Computed values

Q: What does r²SCAN give for 1T-TiSe2 in #164?
A: The isotropic modulus of elasticity E is 46.4 GPa, the aggregate Poisson's ratio is 0.216, the elastic modulus C13 is 6.6 GPa, the elastic modulus C33 is 21.8 GPa and the elastic modulus C66 is 43.6 GPa.
As measured, it has a C33 of 39 GPa (trigonal, single crystal, inelastic neutron scattering) and a C66 of 39 GPa (trigonal, single crystal, inelastic neutron scattering).

Q: What does B3LYP give for Cs1 S2 Sb1 in #14 (remark: it relaxed far from the starting structure)?
A: The mean atomic volume is 41 Å3/atom.
In experiments on it, the volume is 32.64 Å³/atom (diffraction).

Task: estimate the HSE06 result for geikielite (MgTiO3) (r2SCAN-optimized structure).
Answer: calculated band gap 5.3 eV
Experimentally, it has a band gap of 3.7 eV (geikielite).

Task: estimate the r²SCAN result for MoI2 in Cmce.
Answer: mean atomic volume 38 Å3/atom
As measured, it has a volume of 34.64 Å³/atom (diffraction).

Q: What does BLYP give for h-TbInO3?
A: The lattice parameter a is 6.445 angstrom and the c lattice constant is 12.504 angstrom.
Measurements on it find a = 6.319, c = 12.295 Å (hexagonal YMnO3 type).

Task: estimate the r²SCAN result for cubic Laves phase YFe2.
Answer: heat of formation 0.0 eV/atom

Q: What does r2SCANh give for spinel ZnGa2O4 (remark: the highest polar mode's)?
A: The zone-center TO phonon frequency is 568 cm-1.

Task: estimate the BLYP result for Li1 O8 W2 Yb1 in #13.
Answer: μ_spin(Yb) 0.82 μ_B

Task: estimate the r2SCAN+D4 result for skutterudite RhAs3.
Answer: calculated band gap 0.0 eV

Q: What does PBE give for Co2 Ge1 Mn1 in #225?
A: The lattice parameter a is 5.735 angstrom.
Experiment gives it a = 5.743 Å (L2_1 Heusler, bulk).

Task: estimate the revTPSS result for CaC2-type LaC2.
Answer: mean atomic volume 17 Å3/atom
In experiments on LaC2 (I4/mmm), the volume is 16.95 Å³/atom (diffraction).

Q: What does PBEsol give for Ga1 Pd2 Zr1 in #225?
A: The lattice parameter a is 6.370 angstrom.
Experimentally, it has a = 6.375 Å (polycrystal, powder XRD).

Task: estimate the PBE0 result for M'-YTaO4 in P2/c.
Answer: calculated band gap 6.5 eV
Experiment gives it an optical gap of 5.1 eV (at an unstated temperature, from absorption and luminescence, on a powder).

Task: estimate the vdW-DF3-opt2 result for sulvanite Cu3VS4.
Answer: lattice parameter a 5.355 angstrom
Experiment gives Cu3VS4 (P-43m) a = 5.37 Å.

Q: What does r2SCAN with independent particles and HSE06's gap, where absorption reaches 1 per μm give for Eu2 O12 W3 in #15 (r2SCAN-optimized structure)?
A: The calculated optical gap E_opt is 3.31 eV.

Task: estimate the SCAN result for Cl1 Nb1 O8 Pb2 Se2 in #4.
Answer: lattice parameter a 8.582 angstrom, b-axis lattice constant 5.420 angstrom, c lattice constant 10.767 angstrom and unit cell parameter beta 112.05 degrees